DFT results

LDA predicts that Ti3SnO in Cmcm has a V/N of 14 Å³/atom. r²SCAN gives YNb4S8 in P63/mmc a V/N of 21 Å³/atom. r²SCAN predicts that Cd1 O3 S1 in No. 14 has a V/N of 14 Å³/atom. r²SCAN predicts that As27 Ga26 W1 in No. 216 has a V/N of 23 Å³/atom. When CdGeP2 (I-42d) is measured, the volume is 22.15 Å³/atom (diffraction). HSE06+D3 predicts that chalcopyrite CdGeP2 has a V/N of 22 Å³/atom. Measurements on Ba2 P2 S6 (P21/c) find a volume of 25.44 Å³/atom (diffraction). r2SCAN+rVV10 gives Ba2 P2 S6 in No. 14 a V/N of 26 Å³/atom. r²SCAN predicts that HfWO4 in P2/c has a V/N of 12 Å³/atom. HSE06 predicts that Cu3 Na1 O2 in No. 72 has a V/N of 13 Å³/atom. r2SCAN+rVV10 gives K2 Pb2 Te3 in No. 15 a V/N of 39 Å³/atom. In the lab, BaCeO3 (Pnma) shows a volume of 17.11 Å³/atom (diffraction). r2SCAN+rVV10 predicts that cubic BaCeO3 has a V/N of 17 Å³/atom. r²SCAN gives spinel Y2CdS4 a V/N of 25 Å³/atom. r²SCAN predicts that HfTi3C4 in Cmmm has a V/N of 11 Å³/atom.